Formula & Symmetry & Case & Theory & V/N [A^3/atom] & lab value \\
\hline
Li3TaS3Te & R3m & - & r2SCAN-L & 28.5 & - \\
TiTe2 & Fd-3m & - & PET-OMAD-S (machine-learned potential) & 25.9 & TiTe2 (P-3m1): volume 26.76 Å³/atom (diffraction) \\
monoclinic AgHg$_2$AlSe$_3$S & Cm, No. 8 & - & LDA & 24.9 & - \\
tetragonal CeCoGe$_3$ & I4mm, No. 107 & +0.5% uniaxial strain parallel to [100] & r2SCAN & 17.9 & unstrained CeCoGe3 (I4mm): volume 18.34 Å³/atom (diffraction) \\
MgSn4Se5 & R-3m & +1% biaxial strain in the (0001) plane & r2SCAN & 26.3 & - \\
monoclinic BaLaPd$_2$P$_2$ & C2/m, No. 12 & - & MACE-MPA-0 (machine-learned potential) & 22.9 & - \\
Nb5AlC2 & P-6m2 & - & PET-OMAD-S (machine-learned potential) & 14.7 & - \\
monoclinic ordered W$_{0.5}$Mo$_{0.5}$Si & P2$_1$/m, No. 11 & - & HSE12s & 13.8 & - \\
tetragonal Ca$_2$RuZnO$_6$ & I4/m, No. 87 & - & PBEsol & 11.3 & - \\
triclinic MgIn$_2$SeS$_3$ & P1, No. 1 & - & r2SCAN & 26.4 & - \\
rhombohedral AgVO$_3$ & R$\bar{3}$, No. 148 & - & PBEsol & 11.6 & AgVO3 (C2/c): volume 14.08 Å³/atom (diffraction) \\
tetragonal BaBiO$_2$Br & I4mm, No. 107 & - & PET-OMat-S (machine-learned potential) & 24.0 & - \\